Compound, Symmetry, System, Theory, Volume [Å³ per atom], measured
Hg9B2O6, R-3, -, DFT (PBEsol), 21, -
KTi2CO2, P-3m1, -, r2SCAN meta-GGA, 12, -
Sn3Pt2IrCa3, P-62m, -, r2SCAN meta-GGA, 22, -
TaBaN2, P4/nmm, -, r2SCAN meta-GGA, 17, -
TaOCl2, C2/m, -, HSE06+D3, 19, -
Ir2RaSi2, I4/mmm, -, DFT (PBEsol), 21, -
BiGa2Se4, P4/nnc, -, r2SCAN+rVV10, 27, -
Hf2Nb(SH)S5, Cm, -, r2SCAN+D4, 20, -
Al16Pd15, Fm-3m, -, r2SCAN meta-GGA, 14, -
Fe, Im-3m, no spin, r2SCAN meta-GGA, 10, Fe (Im-3m): volume = 11.73 Å³/atom (diffraction)
LiK2P, Cmcm, -, r2SCAN+rVV10, 28, -
SrLiBr3, R3c, -, r2SCAN meta-GGA, 30, -